LAK run on CaCu₅ (space group P6/mmm) (remark: doubtful: it includes the strain energy of another functional's geometry) finished: formation energy per atom = -0.10 eV atom⁻¹
r2SCAN run on beta-Si3N4 (space group P63/m) finished: calculated smallest valence-to-conduction band gap at the same k-point = 5.107 eV [experiment: Si3N4 (cubic spinel, Fd-3m): band gap = 4.8 eV (powder, soft X-ray absorption and emission spectroscopy)]
PBEsol run on ordered Mg₀.₅Zn₀.₅O (space group P-4m2), at 12 GPa finished: unit-cell edge length a = 3.200 Å, lattice parameter c = 4.282 Å, crystallographic density Dx = 4.609 g/cm^3, mean nearest-neighbour distance = 1.921 Å, minimum first-shell distance around Mg = 1.916 Å, maximum first-shell Mg–neighbour separation r_max = 1.916 Å
PBE run on Mg3CdZn2O6 (space group Cm), -1% biaxial strain in the (001) plane finished: ΔE vs. the undeformed cell = 1.277 meV/atom, mean in-plane stress σ∥ (positive = tensile) = -1.559 GPa
PBEsol run on bromellite (beryllium oxide) finished: calculated electronic band gap = 7.47 eV [experiment: band gap = 10.5 eV (wurtzite, approximate value)]
r2SCAN run on rutile ruthenium dioxide finished: wavenumber of the lowest-lying optical phonon at the Brillouin zone centre (negative if imaginary) = 181.0 cm^-1
MACE-MPA-0 (machine-learned potential) run on ordered Hf₀.₅Zr₀.₅SiS₄ (space group I-4m2) (remark: without LO-TO splitting) finished: top zone-centre optical mode = 507 cm^-1
HSE06@PBE run on ordered W₀.₇₅Mo₀.₂₅O₃ (space group P4/mmm) finished: calculated smallest valence-to-conduction band gap at the same k-point = 1.852 eV
LDA run on AgMg₂GaSe₄ (space group Pmn2₁), +1.2% biaxial strain in the (010) plane finished: V/N = 25.4 Å^3/atom
PBE+D3(BJ) run on ZrMoS4 (space group P-6m2) finished: unit-cell edge length a = 3.336 Å, lattice parameter c = 12.02 Å, crystallographic density Dx = 4.521 g/cm^3, mean nearest-neighbour distance = 2.484 Å
LDA run on ordered GaTe₀.₂₅Se₀.₅S₀.₂₅ (space group Cm), -1.2% biaxial strain in the (001) plane finished: ΔE vs. the undeformed cell = 2.228 meV/atom, mean in-plane stress σ∥ (positive = tensile) = -1.245 GPa
HSE06 run on zirconium diselenide (ZrSe₂) (space group P4₂/nmc) finished: calculated electronic band gap = 1.14 eV [experiment: ZrSe2 (P-3m1): band gap = 1.2 eV]